PET-OMAD-S+D3(BJ) (machine-learned potential) predicts that InPS3Se (space group P1, triclinic) has an enthalpy of formation of -0.4 eV/atom.

DFT-PBEsol predicts that LiIn3 (space group Pm-3m, cubic) (lattice fixed to that of In3Ga) has an average distance an electron travels between collisions at room temperature of 7.368 nm.

DFT-HSE06 predicts that chalcopyrite CdGeP2 (space group I-42d) (-3% biaxial strain in the (110) plane) has a lowest zone-center optical phonon frequency (negative if imaginary) of 62.53 1/cm.

WC predicts that AlGa2PAs2 (space group P3m1, trigonal) ((0001) plane strained biaxially by +0.75%) has a calculated min. direct gap of 0.897 eV.

DFT-PBEsol predicts that AlAuHf (space group F-43m, cubic) has an incompressibility of 134 GPa.

rSCAN predicts that Ga2NiCo (space group P4/mmm, tetragonal) has a magnetic moment per atom of 0.3 μB/atom.

AM05 gives TiBi2CaO6 (space group R3, rhombohedral) (under an applied pressure of 6 GPa) a mean clamped-ion dielectric constant of 6.438, a static refractive index n(0) averaged over directions of 2.537 and a ne − no of -0.152.

DFT-HSE06 gives Ga2AgHf (space group P4/mmm, tetragonal) an enthalpy of formation of -0.3 eV/atom.

Experimentally, unstrained NiTiO3 (R-3) has a saturation moment per atom of 0.446 μB (in a saturating field, 1.5 K, pulsed-field magnetisation). DFT-r2SCAN predicts that ilmenite-type nickel titanate (uniaxially strained by -0.5% along [0001]) (remark: not the ground state) has a magnetic moment per atom of 0.4 μB/atom.

DFT-PBEsol predicts that TiZn6O8 (space group Fm-3m, cubic) ([111] axis strained by +1.5%, remaining dimensions unchanged) (remark: without LO-TO splitting) has a highest phonon wavenumber at q = 0 (without LO–TO splitting) of 607 1/cm.

DFT-PBEsol gives WTi3CN (space group Imm2, orthorhombic) an enthalpy of formation of -0.9 eV/atom.

PET-MAD-S 1.6 (machine-learned potential) gives ordered Ga0.25Al0.75As0.75Sb0.25 (space group P3m1, trigonal) an enthalpy of formation of -0.4 eV/atom.

mBEEF predicts that Bi3YO4Se2 (space group Amm2, orthorhombic) has an atomic volume of 18 Å³/atom.

DFT-PBEsol predicts that KClF6 (space group R-3) has a mean clamped-ion dielectric constant of 2.445, a static refractive index n(0) averaged over directions of 1.564 and a ne − no of 0.040.

SCAN0 predicts that CuGa3As2Se2 (space group P-4m2) (at 3 GPa) has a calculated min. direct gap of 2.076 eV.

DFT-PBEsol gives Cu2CdSnS2Te2 (space group Fmm2) an electronic density of states near the Fermi level (within about 0.4 eV) of 0.160 states/eV per atom, a G_VRH of 20.81 GPa, a Young's modulus E in the Hill approximation of 56.00 GPa, a maximum zone-centre phonon frequency ω_max of the modelled cell of 285.9 1/cm, a VRH Poisson's ratio of 0.345 and a longitudinal sound velocity vl (polycrystalline) of 3.942 km s⁻¹.

DFT-PBEsol gives V2Ta2CN (space group P-3m1, trigonal) an electrical resistivity at 300 K of 23 μΩ·cm.

DFT-HSE06 gives AlGaBeTe4 (space group I-4, tetragonal) a calculated bandgap energy of 1.7 eV.

DFT-r2SCAN gives Mg4SiGeO8 (space group F-43m) a mass per unit volume of 3.988 g cm⁻³, a ⟨dNN⟩ of 1.812 Å, a unit cell dimension a of 8.158 Å, an average nearest-neighbor distance around Si (CN = 4) of 1.673 Å and an average nearest-neighbor distance around Ge (CN = 4) of 1.771 Å.

In experiments on MoV2O8 (Cmm2), a = 3.62, b = 19.4, c = 4.13 Å (diffraction, on the paper's own axes). DFT-r2SCAN gives MoV2O8 (space group Cmm2, orthorhombic) ((001) plane strained biaxially by -2%) a unit cell dimension a of 3.569 Å, a b of 18.76 Å, a mass per unit volume of 3.708 g cm⁻³, a ⟨dNN⟩ of 1.707 Å and a maximum distance from V to its first-shell neighbors of 1.991 Å.

r2SCAN+rVV10 predicts that La2ZnO4 (space group I4/mmm) has a mh* (harmonic average over directions) of 0.728 m₀.

DFT-PBEsol predicts that ordered LiBa0.5Sr0.5Sb (space group P-4m2, tetragonal) (remark: without LO-TO splitting) has a highest phonon wavenumber at q = 0 (without LO–TO splitting) of 245 1/cm.

Experiment gives IrNb3 (Pm-3n) a Debye temperature of 409 K (A15). PET-OMAD-S (machine-learned potential) predicts that A15 IrNb3 has a longitudinal sound velocity vl (polycrystalline) of 5.227 km s⁻¹, a polycrystalline transverse sound velocity of 2.701 km s⁻¹ and a Debye temperature from elastic constants of 352.0 K.

evGW0@r2SCAN predicts that Sn2ZrS3Se3 (space group P3m1, trigonal) has a calculated bandgap energy of 1.5 eV.

DFT (LDA) gives IrSrLiH6 (space group F-43m, cubic) a calculated bandgap energy of 3.2 eV.

GAM predicts that TaAlPb2O6 (space group Fm-3m, cubic) has a calculated min. direct gap of 2.932 eV.

When BeO (P63mc) is measured, the static permittivity is 6.5 (298 K). AM05 predicts that beryllium oxide (BeO) (space group F-43m, cubic) has a static dielectric constant of 7.

r2SCAN+SOC gives CuIrY2C (space group P4/mmm, tetragonal) an atomic volume of 19 Å³/atom.

HSE12s predicts that WNiF6 (space group R-3, rhombohedral) has a largest single-site spin moment (m_max) of 1.839 μB.

DFT-PBEsol gives MgPb2N6C6O6 (space group R-3, rhombohedral) (remark: doubtful: the cell isn't fully relaxed) an electron effective mass of 1.15 m₀.

DFT-r2SCAN gives Ba4SbSe2Br (space group I4/mmm) (remark: doubtful) an electron effective mass of 0.38 m₀.

PET-OMat-S (machine-learned potential) gives SnCdPb3S5 (space group R3m, rhombohedral) ([0001] axis strained by +1%, remaining dimensions unchanged) a lowest zone-center optical phonon frequency (negative if imaginary) of 16.17 1/cm.